Computed values

formula, symmetry, system, experiment, functional, result
cubic Nb3W5, "Im-3m, cubic", -, -, r²SCAN, lattice parameter a 6.422 Å; mass per unit volume 15.02 g/cm^3; avg. NN distance r_NN 2.781 Å
rutile-type palladium(II) fluoride, "P4_2/mnm, tetragonal", TiO2 (rutile) type input geometry, "a = 4.931, c = 3.367 Å (rutile), density = 5.76 g/cm³ (tetragonal, 298 K)", r²SCAN, lattice parameter a 4.758 Å; mass per unit volume 5.932 g/cm^3; avg. NN distance r_NN 2.035 Å; minimum nearest-neighbour distance for Pd 2.035 Å
monoclinic Ag3P11, "Cm, monoclinic", "(001) biaxial strain, ε = -3%", "unstrained Ag3P11 (monoclinic, Cm): density = 3.88 g/cm³ (X-ray density, X-ray diffraction)", r²SCAN, lattice parameter a 12.63 Å; b-axis lattice constant 7.347 Å; lattice parameter c 6.708 Å; mass per unit volume 3.993 g/cm^3; avg. NN distance r_NN 2.237 Å; shortest center-to-vertex distance in the Ag coordination polyhedron 2.456 Å
monoclinic HfTi2N3, "C2/m, monoclinic", "(010) biaxial strain, ε = +1%", -, r²SCAN, lattice parameter a 9.812 Å; b-axis lattice constant 4.329 Å; lattice parameter c 6.222 Å; mass per unit volume 8.367 g/cm^3; avg. NN distance r_NN 2.128 Å; shortest center-to-vertex distance in the Ti coordination polyhedron 2.084 Å
trigonal Ga7AlN4P4, "P3m1, trigonal", -, -, r²SCAN, lattice parameter a 3.524 Å; lattice parameter c 23.22 Å; mass per unit volume 4.620 g/cm^3; avg. NN distance r_NN 2.085 Å; shortest center-to-vertex distance in the Ga coordination polyhedron 1.942 Å; distance from gallium to the furthest atom in its first coordination sphere 2.355 Å
rhombohedral Nb6PdGa, "R-3, rhombohedral", -, -, r²SCAN, lattice parameter a 7.301 Å; lattice parameter c 8.951 Å; mass per unit volume 8.843 g/cm^3; avg. NN distance r_NN 2.634 Å
triclinic Ag2CuPO4, "P1, triclinic", +1.6% uniaxial strain parallel to [001], -, HSE, lattice parameter a 4.961 Å; b-axis lattice constant 4.900 Å; lattice parameter c 5.563 Å; mass per unit volume 5.786 g/cm^3; avg. NN distance r_NN 1.778 Å; shortest center-to-vertex distance in the Ag coordination polyhedron 2.320 Å
tetragonal ScZnIn2, "P4/mmm, tetragonal", -, -, r²SCAN, lattice parameter a 4.359 Å; lattice parameter c 4.277 Å; mass per unit volume 6.947 g/cm^3; avg. NN distance r_NN 3.053 Å
ScBN2, C2/m, -2% uniaxial strain along [100], -, r²SCAN, lattice parameter a 10.93 Å; b-axis lattice constant 2.708 Å; lattice parameter c 5.548 Å; mass per unit volume 3.755 g/cm^3; avg. NN distance r_NN 1.634 Å; shortest center-to-vertex distance in the N coordination polyhedron 1.404 Å
HgMnF6, C2/m, -, -, r2SCAN+rVV10, lattice parameter a 5.538 Å; b-axis lattice constant 7.532 Å; lattice parameter c 4.706 Å; mass per unit volume 6.366 g/cm^3; avg. NN distance r_NN 1.864 Å; lattice angle β of the conventional cell 100.9 deg
orthorhombic Ag2CuF4, "Cmce, orthorhombic", "(001) biaxial strain, ε = -0.5%", -, r²SCAN, lattice parameter a 9.181 Å; b-axis lattice constant 7.673 Å; lattice parameter c 6.122 Å; mass per unit volume 5.471 g/cm^3; avg. NN distance r_NN 2.026 Å; shortest center-to-vertex distance in the Ag coordination polyhedron 2.373 Å
tetragonal FeCo8, "I4/mmm, tetragonal", +2% uniaxial strain parallel to [110], -, GGA-PBEsol, lattice parameter a 7.433 Å; lattice parameter c 3.447 Å; mass per unit volume 9.199 g/cm^3; avg. NN distance r_NN 2.426 Å; shortest center-to-vertex distance in the Co coordination polyhedron 2.408 Å; distance from cobalt to the furthest atom in its first coordination sphere 2.513 Å
trigonal Ni5Cu3In4, "P3m1, trigonal", external pressure of 16 GPa, -, r²SCAN, lattice parameter a 4.140 Å; lattice parameter c 10.29 Å; mass per unit volume 10.26 g/cm^3; avg. NN distance r_NN 2.505 Å; shortest center-to-vertex distance in the Cu coordination polyhedron 2.455 Å; distance from copper to the furthest atom in its first coordination sphere 2.969 Å
hexagonal BaAgP, "P6_3/mmc, hexagonal", -, "a = 4.496, c = 8.828 Å (diffraction)", GGA-PBEsol, lattice parameter a 4.428 Å; lattice parameter c 8.842 Å; mass per unit volume 6.109 g/cm^3; avg. NN distance r_NN 2.831 Å
rhombohedral Pt3Cu4, "R3m, rhombohedral", -, -, r²SCAN, lattice parameter a 2.693 Å; lattice parameter c 44.76 Å; mass per unit volume 14.88 g/cm^3; avg. NN distance r_NN 2.579 Å; shortest center-to-vertex distance in the Pt coordination polyhedron 2.631 Å; distance from platinum to the furthest atom in its first coordination sphere 2.907 Å
Ru2NiCuAl2, P4mm, at 5 GPa, -, r²SCAN, lattice parameter a 2.935 Å; lattice parameter c 17.13 Å; mass per unit volume 8.514 g/cm^3; avg. NN distance r_NN 2.506 Å